Calculated properties

B3PW91 gives AgAlS2 (P3m1) (-1% uniaxial strain along [11-20]) a calculated minimum vertical band gap of 3.182 eV. Measurements on unstrained AgAlS2 (I-42d) find a band gap of 3.13 eV (single crystal, room-temperature gap).
DFT-r2SCAN gives Sc₂AsSb (R3̄m, No. 166) a DOS near E_F (about ±0.2 eV) of 0.151 states/eV per atom and a mean magnitude of the group velocity on the Fermi surface of 6.665 10⁵ m/s.
DFT-PBEsol predicts that Y₂S₂Te (I4/mmm, No. 139) (same cell size and shape as Pr₂S₂Te) has an avg. NN distance r_NN of 2.849 Å and a mean bond length between the Y site and its 4 nearest neighbours of 2.638 Å.
DFT-PBEsol gives Cu₄Ge (copper germanide) (P4/nbm, No. 125) a calculated VBM–CBM gap of 0.00 eV.
DFT-r2SCAN gives Cu3Au-type VPt₃ (biaxially strained by +2% in the (001) plane) a DOS near E_F (about ±0.2 eV) of 0.924 states/eV per atom, a spin polarization P close to the Fermi level of 55.99 %, a highest spin moment of any atom of 1.652 μ_B, a strain energy of 11.33 meV atom⁻¹ and a mean biaxial stress (tension positive) of 5.895 GPa. Experiment gives unstrained VPt3 (phase not stated) an ordered moment of 1 μB (for V, 1.7 K, atomically ordered).
DFT-PBEsol predicts that the Nb-W-Cr compound Nb₅W₄Cr (P4/mmm, No. 123) (remark: without LO-TO splitting) has an ω_max(Γ) of 269 cm-1.
DFT-PBEsol gives CoAl₆Ge₂ (cobalt aluminum germanide) (P6̄, No. 174) (under uniaxial strain of -4.5% in the [112̄0] direction) a calculated VBM–CBM gap of 0.00 eV.
vdW-DF-cx predicts that KLaSn₂O₆ (potassium lanthanum tin oxide) (P4/mmm, No. 123) has a calculated minimum vertical band gap of 1.318 eV.
r2SCAN+D3(BJ) gives MgSn3Zn2O6 (Cmm2) a V/N of 17.3 Å3/atom.
DFT-PBEsol gives Li₃SbO₄ (lithium orthoantimonate) (I4/mmm, No. 139) a V/N of 9.2 Å3/atom. In experiments on Li3SbO4 (P2/c), the volume is 9.49 Å³/atom (293 K, diffraction).
optPBE-vdW predicts that InGa₆N₄As₃ (R3m, No. 160) ((0001)-plane biaxial strain: +1%, cell clamped out of plane) has a DOS near E_F (about ±0.4 eV) of 0.107 states/eV per atom.
SevenNet-0 (machine-learned potential) predicts that the Mg-V-Co compound Mg₃VCo₄ (R3̄m, No. 166) (remark: without LO-TO splitting) has an ω_max(Γ) of 350 cm-1.
DFT-HSE06 predicts that IrGe (iridium germanide) (F4̄3m, No. 216) has a compression modulus of 140 GPa.
DSH predicts that ScIn₃AlN₅ (scandium indium aluminum nitride) (Imm2, No. 44) (biaxially strained by +2% in the (001) plane) has a calculated minimum vertical band gap of 1.827 eV.
DFT-HSE06 gives In₂Ti₂O₇ (indium titanium oxide) (C2/m, No. 12) ((001)-plane biaxial strain: +2%, cell clamped out of plane) a calculated VBM–CBM gap of 4.57 eV.
SevenNet-l3i5+D3(BJ) (machine-learned potential) gives C8H20AsLiO4 (C2/c) (at 12 GPa) a lowest Γ-point phonon frequency excluding acoustic modes (imaginary reported as negative) of 30.95 cm-1.
DFT-PBEsol predicts that CaAu₂Se₂ (calcium gold selenide) (P3̄m1, No. 164) has an enthalpy of formation of -0.64 eV atom⁻¹.
DFT-r2SCAN gives Rb₂Sc₂P₂S (I4/mmm, No. 139) a mass per unit volume of 3.007 g cm⁻³, an avg. NN distance r_NN of 2.770 Å, an a of 4.782 Å, a length of lattice vector c of 17.13 Å and a mean bond length between the P site and its 4 nearest neighbours of 2.912 Å.
DFT-PBEsol predicts that CaIn₂CdCl₆ (calcium indium cadmium chloride) (R3, No. 146) has a V/N of 27.9 Å3/atom.
DFT-r2SCAN predicts that Cr4CP3 (C2) (at 8 GPa) has a d_max from Cr to its first coordination shell of 2.437 Å and a dilatation ΔV/V of -5.238 %.
DFT-r2SCAN gives Sc₂CoGaGe (scandium cobalt gallium germanide) (C2/m, No. 12) (under uniaxial strain of -4.5% in the [100] direction) a DOS near E_F (about ±0.2 eV) of 0.567 states/eV per atom, a strain energy of 17.20 meV atom⁻¹ and a uniaxial stress (tension positive) of -7.256 GPa.
LAK gives CaMgO₄ (calcium magnesium oxide) (R3̄, No. 148) (P1̄ atomic arrangement with 50% mixed pairs) (remark: doubtful: it includes the strain energy of another functional's geometry) an enthalpy of formation of -2.03 eV atom⁻¹.
LAK gives BaNiC₂O₆ (R3̄m, No. 166) (remark: not the ground state) a net magnetization of 0.20 μB/atom.
PET-OMat-S (machine-learned potential) predicts that TaTi₃C₂Al₂ (Pmm2, No. 25) (remark: without LO-TO splitting) has an ω_max(Γ) of 716 cm-1.
DFT-r2SCAN gives VCuTe₂ (vanadium copper telluride) (P2₁/m, No. 11) a net magnetization of 0.50 μB/atom.
DFT-r2SCAN predicts that the Nb-W-Ga compound Nb₃W₃Ga₂ (R32, No. 155) has a calculated VBM–CBM gap of 0.00 eV.
AM05 gives CuAlSSe (C2) a calculated VBM–CBM gap of 1.36 eV.
PET-MAD-S 1.6 (machine-learned potential) gives Ti2TaMoC3 (P-1) (+1% biaxial strain in the (010) plane) a V/N of 11.9 Å3/atom.
DFT-PBEsol predicts that YPd (Cmcm) has a transverse elastic wave velocity in the polycrystal of 2.004 km s⁻¹ and a Debye temperature from elastic constants of 240.9 K.
DFT-r2SCAN predicts that TaCo2 (Fd-3m) (-0.75% biaxial strain in the (001) plane) has a DOS near E_F (about ±0.2 eV) of 0.777 states/eV per atom, a spin polarization P close to the Fermi level of 24.27 % and a highest spin moment of any atom of 1.497 μ_B.
PET-OMat-S (machine-learned potential) gives LiNbIrAl (P4/nmm) an energy relative to the F4̄3m ordering of 193.6 meV atom⁻¹.
DFT-r2SCAN predicts that KAuCdS₂ (potassium gold cadmium sulfide) (P2/c, No. 13) (under uniaxial strain of +1% in the [100] direction) has a reciprocal of the direction-averaged inverse hole effective mass of 0.962 m_0, a strain energy of 0.159 meV atom⁻¹ and a uniaxial stress (tension positive) of 0.231 GPa.